First-principles data

compound, symmetry, case, experiment, functional, remark, result
Li3YAs2, P-3m1, -, -, vdW-DF-cx, doubtful: it includes the strain energy of another functional's geometry, ΔH_f -1.02 eV/atom
Mo3S4Se2, "P3m1, no. 156", -, -, DFT (LDA), -, calculated minimum direct band gap 0.863 eV
Ag3BiO4, "P1, no. 1", -, -, DFT-HSE06, -, density of states N(E) averaged over approximately E_F ± 0.4 eV 0.299 states/eV per atom
Ba3Al2In4, C2/m, -, -, DFT-HSE06, -, density of states N(E) averaged over approximately E_F ± 0.2 eV 0.382 states/eV per atom
TiMo3Se5Te3, Cm, -, -, rev-vdW-DF2, -, ΔH_f -0.56 eV/atom
Sc3IrRhPb, P4mm, -, -, DFT-r2SCAN, -, "density of states N(E) averaged over approximately E_F ± 0.4 eV 0.498 states/eV per atom; E_rel (reference: I4/mmm ordering, 100% unlike pairs) 6.603 meV/atom"
NbWSi2C4, P3m1, -, -, PET-OMAD-S (machine-learned potential), without LO-TO splitting, highest Γ-point phonon frequency 776 cm⁻¹
FePt3, "R-3m, no. 166", with the lattice vectors of MoPt3, -, optB88-vdW, -, calculated band gap E_g 0.00 eV
NiGe (nickel germanide), "Pm-3m, no. 221", -, -, DFT-r2SCAN, -, v_t (polycrystal) 1.073 km/s; elastic Debye temperature θ_D 156.5 K
CaPd4O8, "R-3m, no. 166", "+3% equibiaxial strain in (0001), other strain components zero", -, MACE-MPA-0 (machine-learned potential), -, E(ε) − E(0) 21.13 meV/atom; mean in-plane normal stress in the tension-positive convention 7.514 GPa
Hf2TeSe6, "P-31m, no. 162", -, -, HSE06+D3(BJ), -, calculated minimum direct band gap 2.175 eV
VNi2Si2, "I4/mmm, no. 139", -, -, DFT-PBEsol, -, ΔH_f -0.45 eV/atom
Ir2Rh4Al3Sn3, "Pmmm, no. 47", -, -, DFT-PBEsol, -, lowest zone-centre optic mode frequency (negative when imaginary) 63.61 cm⁻¹
Zr5Zn2C3, "R-3m, no. 166", -, -, DFT-r2SCAN, -, density of states N(E) averaged over approximately E_F ± 0.2 eV 0.517 states/eV per atom; isotropic shear modulus μ (Hill approximation) 65.76 GPa; Hill Young's modulus E_H 168.1 GPa; stiffness matrix element C11 276.4 GPa; stiffness matrix element C12 89.33 GPa; stiffness matrix element C13 58.75 GPa
Ag2HgSnS3Se, "Pc, no. 7", -, -, DFT-PBEsol, -, D_calc 5.888 g/cm³; average distance from each atom to its closest neighbor 2.452 angstrom; lattice constant a 7.204 angstrom; b lattice parameter 8.226 angstrom; c-axis lattice parameter 8.225 angstrom; cell angle beta (conventional cell) 124.7 °
V2PdAg, "P4/mmm, no. 123", -, -, DFT-r2SCAN, -, compression modulus 185 GPa
BaSn2O3, "C2/c, no. 15", -, -, vdW-DF-C09, doubtful, average electron effective mass 0.63 m0
MnFe7, "Fm-3m, no. 225", -, -, r2SCAN+rVV10, -, net magnetic moment μ 2.92 Bohr magnetons per atom
BiAsO4, I41/amd, -, BiAsO4 (P21/c): volume = 13.35 Å³/atom (diffraction), DFT-PBEsol, -, volume per atom 14.3 Å³/atom
LaCoGe, "P4/nmm, no. 129", FM state, -, DFT-PBEsol, -, ΔH_f -0.64 eV/atom
monoclinic hafnium oxide, -, "-2.25% equibiaxial strain in (001), other strain components zero", "unstrained HfO2 (monoclinic, P21/c): smallest direct gap = 5.61 eV (powder, 300 K, diffuse reflectance)", HSE06@PBE, -, calculated minimum direct band gap 6.006 eV
Ca2LaPt2PdGa3, "Amm2, no. 38", -, -, WC, -, density of states N(E) averaged over approximately E_F ± 0.2 eV 0.546 states/eV per atom
In3GeBi, "P21/m, no. 11", with the lattice vectors of In3SnBi, -, DFT-HSE06, doubtful, density of states N(E) averaged over approximately E_F ± 0.2 eV 0.252 states/eV per atom
Nb3ZnIn2, P4/mmm, at 9 GPa, -, DFT-r2SCAN, -, lattice constant a 2.877 angstrom; c-axis lattice parameter 12.50 angstrom; D_calc 9.211 g/cm³; average distance from each atom to its closest neighbor 2.808 angstrom; min. Zn–1NN distance 2.739 angstrom; maximum distance from Zn to its first-shell neighbors 2.877 angstrom